Simulation summary

AlLiSr (P63/mmc, hexagonal) was studied in DFT-PBEsol, where its theoretical density equals 2.434 g/cm3, its mean NN distance equals 3.045 Å, its a equals 5.074 Å, its lattice parameter c equals 14.88 Å and its mean separation ⟨d⟩ between aluminum and its 3 closest neighbors equals 2.887 Å.

AlGa2In3S4Te4 (Pm, monoclinic) was studied in DFT-PBE, where its theoretical density equals 4.900 g/cm3, its mean NN distance equals 2.594 Å, its a equals 6.941 Å, its lattice parameter b equals 4.125 Å, its lattice parameter c equals 13.63 Å and its conventional unit cell angle β equals 93.22 deg.

Within DFT-PBEsol, Pb2Sn2S2TeSe (Pm) is found to have a theoretical density of 7.091 g/cm3, a mean NN distance of 2.906 Å, a mean separation ⟨d⟩ between selenium and its 6 closest neighbors of 3.047 Å and a mean separation ⟨d⟩ between tellurium and its 6 closest neighbors of 3.111 Å.

Within DFT-PBE, C5Nb4Ta (Amm2, orthorhombic) is found to have a theoretical density of 8.778 g/cm3, a mean NN distance of 2.271 Å, an a of 2.877 Å, a lattice parameter b of 15.24 Å, a lattice parameter c of 5.286 Å and a mean separation ⟨d⟩ between carbon and its 6 closest neighbors of 2.274 Å.

HfMo2Se8W (Pmm2, orthorhombic) was studied in PBE+D3(BJ), where its theoretical density equals 7.968 g/cm3, its mean NN distance equals 2.552 Å, its a equals 3.349 Å, its lattice parameter b equals 12.66 Å, its lattice parameter c equals 5.830 Å and its mean separation ⟨d⟩ between molybdenum and its 6 closest neighbors equals 2.547 Å.

Within DFT-PBEsol, AlGa3In2N10Sc4 (Cm, monoclinic) is found to have a theoretical density of 6.129 g/cm3, a mean NN distance of 2.169 Å, an a of 25.35 Å, a lattice parameter b of 3.119 Å, a lattice parameter c of 5.399 Å and a conventional unit cell angle β of 94.09 deg.

K2Se3 (Cmc21) was studied in DFT-PBE, where its theoretical density equals 3.272 g/cm3, its mean NN distance equals 2.793 Å, its a equals 7.685 Å, its lattice parameter b equals 10.75 Å, its lattice parameter c equals 7.744 Å and its mean separation ⟨d⟩ between potassium and its 8 closest neighbors equals 3.487 Å. Experiment gives it a density of 3.31 g/cm³ (directly measured, not X-ray density) and a = 7.692, b = 10.408, c = 7.717 Å (diffraction, on the paper's own axes).

Within DFT-r2SCAN, Ba4HfTiZr2O12 (I4/mmm) is found to have a theoretical density of 6.707 g/cm3, a mean NN distance of 2.211 Å, an a of 5.865 Å, a lattice parameter c of 16.55 Å, a mean separation ⟨d⟩ between hafnium and its 6 closest neighbors of 2.095 Å and a mean separation ⟨d⟩ between titanium and its 6 closest neighbors of 2.011 Å.

Within PBE+D3(BJ), Re2Mo2S3Se2Te3 (Cm) is found to have a theoretical density of 8.269 g/cm3, a mean NN distance of 2.488 Å, an a of 26.59 Å, a lattice parameter b of 3.252 Å, a lattice parameter c of 5.649 Å and a conventional unit cell angle β of 99.04 deg.

Within DFT-PBE, HfZrTiSiO8 (I-4m2) is found to have a theoretical density of 5.573 g/cm3, a mean NN distance of 1.795 Å, an a of 6.739 Å, a lattice parameter c of 6.214 Å, a mean separation ⟨d⟩ between hafnium and its 4 closest neighbors of 2.179 Å and a mean separation ⟨d⟩ between zirconium and its 4 closest neighbors of 2.100 Å.

Within DFT-PBE, MgN4Si2Zn (P2/m, monoclinic) is found to have a theoretical density of 4.814 g/cm3, a mean NN distance of 1.993 Å, a mean separation ⟨d⟩ between zinc and its 6 closest neighbors of 2.202 Å and a mean separation ⟨d⟩ between magnesium and its 6 closest neighbors of 2.198 Å.

GeN8Si2Sn2Zr (Pm, monoclinic) was studied in DFT-PBE, where its theoretical density equals 4.777 g/cm3, its mean NN distance equals 1.856 Å, its a equals 8.322 Å, its lattice parameter b equals 3.212 Å, its lattice parameter c equals 8.464 Å and its conventional unit cell angle β equals 119.0 deg.

CdF4Sr (P4/mmm, tetragonal) was studied in DFT-PBEsol, where its theoretical density equals 5.269 g/cm3, its mean NN distance equals 2.390 Å, its mean separation ⟨d⟩ between cadmium and its 8 closest neighbors equals 2.376 Å and its mean separation ⟨d⟩ between strontium and its 8 closest neighbors equals 2.461 Å.

Al3GaP4 (P-43m, cubic) was studied in DFT-r2SCAN, where its theoretical density equals 2.788 g/cm3, its mean NN distance equals 2.368 Å, its a equals 5.469 Å, its mean separation ⟨d⟩ between aluminum and its 4 closest neighbors equals 2.367 Å and its mean separation ⟨d⟩ between gallium and its 4 closest neighbors equals 2.371 Å.

Within DFT-PBEsol, Br2ClH8ILi4O4 (Pm, monoclinic) is found to have a theoretical density of 2.794 g/cm3, a mean NN distance of 1.467 Å, an a of 5.656 Å, a lattice parameter b of 7.783 Å, a lattice parameter c of 5.698 Å and a conventional unit cell angle β of 91.19 deg.

Within PBE+D3(BJ), Bi2SSb6Se5Te6 (Pm, monoclinic) is found to have a theoretical density of 6.682 g/cm3, a mean NN distance of 2.917 Å, an a of 7.216 Å, a lattice parameter b of 4.163 Å, a lattice parameter c of 19.52 Å and a conventional unit cell angle β of 97.12 deg.

Ge2La2SnZn6 (Amm2, orthorhombic) was studied in DFT-r2SCAN, where its theoretical density equals 7.021 g/cm3, its mean NN distance equals 2.672 Å, its a equals 4.205 Å, its lattice parameter b equals 13.47 Å, its lattice parameter c equals 7.802 Å and its mean separation ⟨d⟩ between germanium and its 5 closest neighbors equals 2.587 Å.

Be4Mg2N3P (Cm, monoclinic) was studied in DFT-PBEsol, where its theoretical density equals 2.767 g/cm3, its mean NN distance equals 1.864 Å, its a equals 12.12 Å, its lattice parameter b equals 3.082 Å, its lattice parameter c equals 5.639 Å and its conventional unit cell angle β equals 116.1 deg.

Within DFT-PBEsol, Cd3S3TeZn (R3m, rhombohedral) is found to have a theoretical density of 5.114 g/cm3, a mean NN distance of 2.452 Å, an a of 8.277 Å, a lattice parameter c of 10.28 Å, a mean separation ⟨d⟩ between tellurium and its 4 closest neighbors of 2.699 Å and a mean separation ⟨d⟩ between sulfur and its 4 closest neighbors of 2.503 Å.

KNa3Nb2O12Ta2 (P-4m2, tetragonal) was studied in DFT-PBE, where its theoretical density equals 5.535 g/cm3, its mean NN distance equals 2.136 Å, its a equals 5.639 Å, its lattice parameter c equals 7.996 Å, its mean separation ⟨d⟩ between potassium and its 12 closest neighbors equals 2.839 Å and its mean separation ⟨d⟩ between sodium and its 12 closest neighbors equals 2.817 Å.

BiGe2SbTe5 (Cm, monoclinic) was studied in DFT-PBEsol, where its theoretical density equals 6.710 g/cm3, its mean NN distance equals 2.855 Å, its a equals 13.46 Å, its lattice parameter b equals 6.051 Å, its lattice parameter c equals 9.485 Å and its conventional unit cell angle β equals 134.5 deg.

Within DFT-PBE, O8ScTaZr2 (I-4, tetragonal) is found to have a theoretical density of 6.536 g/cm3, a mean NN distance of 2.018 Å, an a of 5.091 Å, a lattice parameter c of 10.52 Å and a mean separation ⟨d⟩ between zirconium and its 4 closest neighbors of 2.140 Å.

Within DFT-PBE, AgCuIn2Se4 (I-4, tetragonal) is found to have a theoretical density of 5.486 g/cm3, a mean NN distance of 2.527 Å, an a of 6.006 Å, a lattice parameter c of 12.03 Å, a mean separation ⟨d⟩ between copper and its 4 closest neighbors of 2.449 Å and a mean separation ⟨d⟩ between silver and its 4 closest neighbors of 2.659 Å.

Al5GaP6 (P31m) was studied in DFT-PBE, where its theoretical density equals 2.590 g/cm3, its mean NN distance equals 2.381 Å, its a equals 6.730 Å, its lattice parameter c equals 6.383 Å, its mean separation ⟨d⟩ between gallium and its 4 closest neighbors equals 2.389 Å and its mean separation ⟨d⟩ between aluminum and its 4 closest neighbors equals 2.383 Å.

Sr2LaIn (Fm-3m) was studied in DFT-PBE, where its theoretical density equals 4.655 g/cm3, its mean NN distance equals 3.676 Å, its a equals 8.490 Å, its mean separation ⟨d⟩ between strontium and its 8 closest neighbors equals 3.676 Å and its mean separation ⟨d⟩ between lanthanum and its 8 closest neighbors equals 3.676 Å.

Within DFT-PBEsol, C3Ge5 (P-43m, cubic) is found to have a theoretical density of 5.750 g/cm3, a mean NN distance of 2.085 Å, an a of 4.867 Å, a mean separation ⟨d⟩ between carbon and its 4 closest neighbors of 2.058 Å and a mean separation ⟨d⟩ between germanium and its 4 closest neighbors of 2.144 Å.

Within DFT-PBEsol, TaNb (Pm-3m) is found to have a theoretical density of 12.93 g/cm3, a mean NN distance of 2.838 Å, a mean separation ⟨d⟩ between niobium and its 8 closest neighbors of 2.838 Å and a mean separation ⟨d⟩ between tantalum and its 8 closest neighbors of 2.838 Å.

Within DFT-PBE, GeNi2Pt2Si3 (Pm, monoclinic) is found to have a theoretical density of 9.659 g/cm3, a mean NN distance of 2.378 Å, an a of 5.434 Å, a lattice parameter b of 3.559 Å, a lattice parameter c of 5.907 Å and a conventional unit cell angle β of 90.21 deg.

Within DFT-PBE, C3PbSi3Sn (Pm, monoclinic) is found to have a theoretical density of 5.684 g/cm3, a mean NN distance of 2.049 Å, an a of 5.294 Å, a lattice parameter b of 3.243 Å, a lattice parameter c of 15.19 Å and a conventional unit cell angle β of 90.88 deg.

Within DFT-PBEsol, GeHf2SnO8 (P-4m2) is found to have a theoretical density of 3.447 g/cm3, a mean NN distance of 1.843 Å, an a of 6.115 Å, a lattice parameter c of 8.714 Å, a mean separation ⟨d⟩ between hafnium and its 4 closest neighbors of 1.921 Å and a mean separation ⟨d⟩ between tin and its 4 closest neighbors of 1.925 Å.

Within DFT-PBEsol, LuMg8Rb2Sb8Y (C2/m, monoclinic) is found to have a theoretical density of 4.594 g/cm3, a mean NN distance of 2.907 Å, an a of 15.22 Å, a lattice parameter b of 9.316 Å, a lattice parameter c of 11.07 Å and a conventional unit cell angle β of 132.4 deg.

Within DFT-PBE, Mg2N4SiSn (P21, monoclinic) is found to have a theoretical density of 4.203 g/cm3, a mean NN distance of 1.914 Å, an a of 5.669 Å, a lattice parameter b of 5.186 Å, a lattice parameter c of 6.758 Å and a conventional unit cell angle β of 90.38 deg.